Simulation summary

DFT (PBEsol) gives YBO3 (space group Pm-3m) a directionally averaged hole effective mass (harmonic mean) of 0.690 mₑ.
PET-MAD-S 1.6 (machine-learned potential) predicts that HfO2 (space group P42/mnm) (on the lattice of TiO2) (remark: without LO-TO splitting) has a highest Γ-point phonon frequency of 1034 1/cm. In the lab, unstrained HfO2 (P21/c) shows a highest zone-centre phonon of 773 cm⁻¹ (Raman scattering).
DFT (PBEsol) predicts that Sr2RuNbO6 (space group C2/m) (+1.6% biaxial strain in the (001) plane) has a volume per atom of 13 Å3/atom.
PET-MAD-S 1.6 (machine-learned potential) gives NaYCdN$_{2}$ (space group P$\bar{4}$m2, no. 115) a volume per atom of 20 Å3/atom.
CHGNet 0.3.0 (machine-learned potential) predicts that HfVO4 (space group Pmn21) has a Hill shear modulus of 29.63 GPa, an isotropic Young's modulus in the Voigt–Reuss–Hill (VRH) scheme of 83.06 GPa, an energy relative to the I$\bar{4}$m2 phase of -4.25 meV atom⁻¹, a ν (Hill average) of 0.402, a polycrystalline longitudinal elastic wave velocity v$_{l}$ of 5.373 km/s and a speed of sound (shear waves, polycrystal) of 2.180 km/s.
rev-vdW-DF2 gives NiCl2 (space group C2/m) (remark: not the ground state) a net magnetic moment μ of 0.0 μB per atom.
DFT (PBE) predicts that TiNbGeSi$_{3}$ (space group C2, no. 5) (+1% uniaxial deformation along [100]) (remark: doubtful: it includes the strain energy of another functional's geometry) has a strain-induced change in total energy of -1.672 meV atom⁻¹.
PET-OMat-S+D3(BJ) (machine-learned potential) predicts that SnO$_{2}$ (space group P$\bar{3}$m1, no. 164) has a volume per atom of 14 Å3/atom. In experiments on SnO2 (P42/mnm), the volume is 11.97 Å³/atom (diffraction).
DFT (PBEsol) gives ordered Mg$_{0.5}$Zn$_{0.5}$Te (space group P3m1, no. 156) (under biaxial strain of +4.5% in the (11$\bar{2}$0) plane) a (11$\bar{2}$0) out-of-plane strain of -3.271 %.
PET-OMat-S (machine-learned potential) gives rhombohedral GaScSe2Te (space group R3m) (remark: doubtful: it includes the strain energy of another functional's geometry) an E$_{form}$ of -0.9 eV per atom.
DFT (PBE) gives antiperovskite ZnCo$_{3}$C a volume per atom of 10 Å3/atom.
DFT (PBEsol) gives CaC$_{2}$-I (space group I4/mmm, no. 139) a volume per atom of 15 Å3/atom. In the lab, CaC2 (P-1) shows a volume of 16.32 Å³/atom (diffraction).
DFT (PBE) gives InAu$_{7}$O$_{4}$ (space group C2/m, no. 12) (under biaxial strain of +2% in the (100) plane) (remark: doubtful) a calculated band gap of 0.4 eV.
SevenNet-0+D3(BJ) (machine-learned potential) gives WSSe (space group P3m1, no. 156) (under biaxial strain of +1.6% in the (0001) plane) a strain-induced change in total energy of 7.368 meV atom⁻¹ and a mean in-plane stress (negative in compression) of 3.845 GPa.
DFT-LDA gives Co2OSeI2 (space group Pmm2) a density of electronic states g(E) within roughly 0.2 eV on either side of the Fermi level of 0.994 states/eV per atom, a spin polarization around the Fermi energy of -51.79 % and a highest spin moment of any atom of 0.856 μB.
r2SCAN+D3(BJ) predicts that γ-GaSe (space group R3m, no. 160) (under biaxial strain of +1% in the (0001) plane) has a directionally averaged hole effective mass (harmonic mean) of 0.290 mₑ, a strain-induced change in total energy of 1.767 meV atom⁻¹ and a mean in-plane stress (negative in compression) of 1.188 GPa. Experimentally, GaSe (phase not stated) has a hole mass of 0.5 m_e (density-of-states, approximate value, p-type, Hall constant).
rigid-ion Morse (force field) gives MgZnO2 (space group P3m1) a bulk modulus K of 134 GPa.
DFT-LDA gives ScCu2InO4 (space group P-3m1) a volume per atom of 13 Å3/atom.
DFT (PBE) predicts that La$_{2}$NiLiSb$_{4}$ (space group P$\bar{4}$m2, no. 115) (under biaxial strain of -2% in the (100) plane) has a c-axis lattice parameter of 9.916 Å, a ρ of 7.037 g/cm³, an average nearest-neighbor distance of 2.890 Å, a shortest Ni–neighbor distance in the first coordination shell of 2.594 Å, a longest center-to-vertex distance in the Ni coordination polyhedron of 2.630 Å and a (100) out-of-plane strain of 1.416 %.
DFT (PBEsol) gives ordered Hf$_{0.5}$Zr$_{0.5}$O$_{2}$ (space group P$\bar{4}$m2, no. 115) (under biaxial strain of +1.2% in the (001) plane) a (001) out-of-plane strain of -0.471 %.
HSEsol predicts that a two-dimensional (2D) nanosheet of BiIn$_{2}$SbTe$_{6}$ (uniaxial ε = -1% along the shortest lattice translation) (remark: doubtful: the step to a band edge, which was taken from another method's bands, may not hold here) has a calculated band gap of 0.4 eV.
DFT (PBEsol) gives Bi3Sb5 (space group R3m) a volume per atom of 32 Å3/atom.
SevenNet-l3i5 (machine-learned potential) gives InAl2N3 (space group Cc) (-0.75% biaxial strain in the (001) plane) a volume per atom of 12 Å3/atom.
PET-MAD-S 1.6 (machine-learned potential) predicts that L12 LaPd$_{3}$ (under biaxial strain of -2% in the (001) plane) (remark: without LO-TO splitting) has a highest Γ-point phonon frequency of 161 1/cm.